Compound	Symmetry	System	Functional	Remark	Formation energy [eV per atom]	experiment
TiAsCl	P3m1	-	r²SCAN+rVV10	-	-1.11	-
ordered InAs<sub>0.25</sub>P<sub>0.75</sub>	#215	-	SevenNet-0 (machine-learned potential)	-	-0.22	-
WP	#194	-	PBE	-	0.27	-
ordered In<sub>0.25</sub>Ga<sub>0.75</sub>Sb	#25	-	PBE	-	-0.14	-
Ge9Si2C5	Pm	-	optB88-vdW	-	0.62	-
Sc3GaN4	P4/mmm	-	PET-OMat-S (machine-learned potential)	-	-1.45	-
Cd4S2SeTe	Cmmm	-	PBE	-	-0.40	-
SnGeSb<sub>2</sub>Te<sub>5</sub>	#1	56% unlike-species pairs, P1 ordering	PBE	doubtful: it includes the strain energy of another functional's geometry	-0.10	-
ordered W<sub>0.5</sub>Mo<sub>0.5</sub>N	#9	-	PBEsol	-	-0.52	-
Pt<sub>2</sub>Cu<sub>3</sub>Al<sub>3</sub>	#187	-	MACE-MPA-0 (machine-learned potential)	-	-0.49	-
NbZrWN<sub>3</sub>	#107	-	r2SCAN	doubtful: it includes the strain energy of another functional's geometry	-0.94	-
ordered Zr<sub>0.5</sub>Ti<sub>0.5</sub>O<sub>2</sub>	#166	-	PBE	-	-3.04	ZrTiO4 (Pbcn): formation enthalpy -2024.1 kJ/mol (298 K)
ordered CaZr<sub>0.5</sub>Ti<sub>0.5</sub>O<sub>3</sub>	#38	-	SevenNet-l3i5 (machine-learned potential)	doubtful: it relaxed to a cell whose proportions differ from the given one's by over 8%	-3.11	-
ZrSiGeO<sub>6</sub>	#3	-	TPSS	doubtful: it includes the strain energy of another functional's geometry	-2.53	-
ordered GeS<sub>0.25</sub>Se<sub>0.75</sub>	#6	-	r²SCAN+rVV10	-	-0.24	-
TaW	#65	-	r2SCAN	doubtful: it includes the strain energy of another functional's geometry	-0.05	-
Y2ScAlO6	I4/m	-	MACE-MPA-0 (machine-learned potential)	-	-3.45	-
YAg	#63	-	PW91	doubtful: it includes the strain energy of another functional's geometry	-0.35	YAg (Pm-3m): formation enthalpy -53.6 kJ/mol, or -0.278 eV/atom
TiMo<sub>3</sub>Se<sub>8</sub>	#187	-	optB88-vdW	-	-0.74	-
ordered CdS<sub>0.5</sub>Se<sub>0.5</sub>	#12	-	PW91	-	-0.59	-
Re3Mn3Pt2	P-6m2	-	LDA	-	-0.18	-
ordered Sb<sub>2</sub>Te<sub>0.75</sub>Se<sub>2.25</sub>	#6	-	PBE+D3(BJ)	-	-0.21	-
NaCl-type NaBr	-	-	WC	-	-1.67	formation enthalpy -361.4 kJ/mol, or -1.873 eV/atom (B1, 298 K)
tetragonal K<sub>2</sub>SnBr<sub>6</sub>	#128	-	r2SCAN	-	-1.48	K2SnBr6 (phase not stated): formation enthalpy -1218 kJ/mol (298 K)